First-principles data

We ran HSE06 hybrid DFT on CdI2-type iron diiodide and found that its volume is 36 Å3/atom.
When PtHg in P4/mmm is calculated with SCAN, the volume is 17 Å3/atom. In experiments on it, the volume is 16.88 Å³/atom (diffraction).
When C in Fd-3m (on the r2SCAN structure) is calculated with r2SCAN with independent particles and HSE06's gap, the electronic dielectric constant is 5.30. As measured, it has an electronic permittivity of 5.85 (diamond, square of refractive index).
We ran B3LYP on IrO2 in P42/mnm and found that its volume is 11 Å3/atom. Experimentally, IrO2 (P42/mnm) has a volume of 10.68 Å³/atom (diffraction).
We ran r2SCAN meta-GGA on chromium(III) oxide chloride in Pmmn and found that its effective isotropic shear modulus μ is 22.1 GPa, its Young's modulus of a randomly oriented polycrystal is 55.1 GPa, its Poisson coefficient ν in the isotropic approximation is 0.249, its C11 is 184 GPa, its C12 is 31.6 GPa and its C13 is 7.3 GPa.
We ran LAK on pentavanadium trisilicide in I4/mcm and found that its ΔH_f is -0.6 eV atom⁻¹. Experimentally, V5Si3 (I4/mcm) has a formation enthalpy of -110.4 kcal/mol, or -0.5984 eV/atom (298 K).
When chalcopyrite cadmium germanium diphosphide is calculated with HSE06+D3, the static dielectric constant κ is 12. When CdGeP2 (I-42d) is measured, the static permittivity is 12.02 (chalcopyrite).
We ran DFT (PBEsol) on rhenium monosilicide in P213 and found that its ΔH_f is -0.4 eV atom⁻¹. When ReSi (P213) is measured, the formation enthalpy is -52.718 kJ/mol.
We ran r2SCAN meta-GGA on diamond cubic elemental silicon in Fd-3m and found that its P-wave velocity is 9.02 km s⁻¹, its transverse elastic wave velocity is 5.45 km s⁻¹ and its Debye temperature (Θ_D) is 656 K. Experiment gives it a longitudinal speed of sound of 9101 m/s, a transverse speed of sound of 5.4 km/s and a Debye temperature of 645 K (cubic, single crystal).
We ran DFT (PBEsol) on cesium copper niobium selenide (Cs2CuNbSe4) in Fddd and found that its ΔH_f is -1.0 eV atom⁻¹.
We ran PBE0 on strontium manganese arsenide (SrMn2As2) in P-3m1 (remark: in its own antiferromagnetic order) and found that its net magnetic moment μ is 0.0 μB/atom.
We ran r2SCAN+D4 on corundum (aluminium oxide) and found that its P-wave velocity is 11.0 km s⁻¹, its transverse elastic wave velocity is 6.47 km s⁻¹ and its Debye temperature (Θ_D) is 1046 K. Experiment gives it a longitudinal speed of sound of 10.845 km/s (polycrystal, Lucalox), a transverse speed of sound of 6.12 km/s (corundum, slower of two shear branches) and a Debye temperature of 1029 K (corundum, polycrystal, 298 K, from elastic constants).